Calculated properties

| formula | symmetry | system | functional | remark | result | expt. |
|---|---|---|---|---|---|---|
| bcc W | - | - | PBE | - | elastic tensor component C$_{44}$ 146.6 GPa; Poisson's ratio from the Hill-averaged bulk and shear moduli 0.286; longitudinal sound velocity v$_l$ (polycrystalline) 5.176 km/s; aggregate shear-wave velocity V$_S$ 2.834 km/s; θ$_D$^el 373.2 K | C44 160.7 GPa (single crystal, 298 K), Poisson's ratio 0.28 (bcc), longitudinal speed of sound 5.208 km/s (bcc, polycrystal), transverse speed of sound 2887 m/s, or 2.887 km/s (293 K, annealed), Debye temperature 383 K (calorimetric, limit T to 0 K) |
| Ru$_3$Ge | No. 221 | - | PBEsol | - | density ρ 11.47 g/cm^3; average nearest-neighbor distance 2.680 angstrom; unit-cell edge length a 3.789 angstrom; average distance from the Ru site to its 12 nearest neighbors 2.680 angstrom | - |
| ordered Ge$_{0.5}$Si$_{0.5}$O$_2$ | No. 9 | biaxial ε$_∥$ = -0.8%, (001) plane | PBE | - | longest Si bond length in the first coordination shell 1.639 angstrom; strain along the (001) plane normal 0.306 % | - |
| double perovskite MgLa$_2$TiO$_6$ | - | under an applied pressure of 6 GPa | vdW-DF2 | - | hole effective mass (harmonic mean over directions) 1.211 m0 | - |
| wurtzite GaSb | P63mc | -1.5% uniaxial strain along [11-20] | PW91 | doubtful: differences from other cells or methods may come from unequal k-meshes, smearings or other settings; without LO-TO splitting | top zone-centre optical mode 221 cm⁻¹ | unstrained GaSb (zinc blende, F-43m): highest zone-centre phonon 225.6 cm⁻¹ (Raman scattering) |
| NiGe | No. 216 | - | r2SCAN | doubtful: it includes the strain energy of another functional's geometry | enthalpy of formation 0.33 eV atom⁻¹ | - |
| Fe3SO6 | R3 | - | rSCAN | doubtful: it includes the strain energy of another functional's geometry | enthalpy of formation -1.25 eV atom⁻¹ | - |
| Rb$_2$Sc$_2$Cr$_2$O$_7$ | No. 164 | - | PBE+U | - | cell volume per atom 21.2 A^3/atom | - |
| K$_2$TaSbO$_6$ | No. 225 | - | AM05 | - | m$_e$* 0.34 m0 | - |
| FeSi-type RuSi | No. 198 | biaxial ε$_∥$ = -0.75%, (001) plane | r2SCAN | - | wavenumber of the lowest-lying optical phonon at the Brillouin zone centre (negative if imaginary) 166.7 cm⁻¹ | - |
| LiAlTaP3 | Ama2 | - | LDA | doubtful: the average over energy may be far from the value at the Fermi level itself, and can even change the other way | average DOS within approximately ±0.4 eV of the Fermi level 0.299 states/eV per atom | - |
| trigonal Se | - | uniaxially strained by +3% along [11-20] | PBE+D3(BJ) | doubtful | average ε$_∞$ 19.65; long-wavelength refractive index n$_∞$ averaged over polarisation directions 4.433 | unstrained Se (P3121): electronic permittivity 10.6 (along c, crystalline, infrared); unstrained Se (trigonal, P3121): refractive index 3 (middle principal value) |
| V$_2$CSi | No. 166 | (0001)-plane biaxial strain: +2.25%, cell clamped out of plane | PW91 | - | mean carrier speed at the Fermi energy 2.879 10⁵ m/s | - |
| AlBSb2 | - | sheet | LDA | - | mean in-plane stiffness (2D Young's modulus) 60.93 N/m | - |
| ZrMoN2 | P-6m2 | +2% biaxial strain in the (10-10) plane | PBE | - | average DOS within approximately ±0.2 eV of the Fermi level 0.348 states/eV per atom | - |
| Sr$_2$HfTiO$_6$ | No. 38 | - | MACE-MPA-0 (machine-learned potential) | without LO-TO splitting | top zone-centre optical mode 778 cm⁻¹ | - |
| CaMnN2 | P63/mmc | +1.5% biaxial strain in the (11-20) plane | PBE | - | magnetic moment 0.74 μB per atom | - |
| TaNBr | No. 156 | under an applied pressure of 1.5 GPa | PBEsol | - | average DOS within approximately ±0.4 eV of the Fermi level 0.412 states/eV per atom | - |
| BN | No. 42 | uniaxially strained by -2.4% along [100] | LDA | - | m$_e$* 0.45 m0 | - |
| 4H-SiC | P63mc | - | PBEsol | without LO-TO splitting | top zone-centre optical mode 903 cm⁻¹ | SiC (3-layer polytype, F-43m): highest zone-centre phonon 795 cm⁻¹ (Raman) |
| Ba$_2$CuS$_3$ | No. 174 | - | PBE | - | unit-cell edge length a 7.250 angstrom; cell parameter along the c axis 4.687 angstrom; density ρ 3.380 g/cm^3; average nearest-neighbor distance 2.505 angstrom; shortest center-to-vertex distance in the Ba coordination polyhedron 2.984 angstrom; longest Ba bond length in the first coordination shell 3.190 angstrom | - |
| HfO2 | P42/nmc | - | revPBE | - | cell volume per atom 11.6 A^3/atom | HfO2 (P21/c): volume 11.53 Å³/atom (diffraction) |
| ordered Ge$_{0.5}$Si$_{2.5}$N$_4$ | No. 6 | uniaxially strained by +2% along [100] | HSE06@PBE | - | calculated band gap 5.40 eV | - |
| In$_3$GaAl$_2$Sb$_6$ | No. 8 | biaxial ε$_∥$ = +0.8%, (100) plane | PET-OMAD-S+D3(BJ) (machine-learned potential) | - | strain energy 1.139 meV/atom; average in-plane stress (σ$_{xx}$ + σ$_{yy}$)/2 (tensile > 0) 0.734 GPa | - |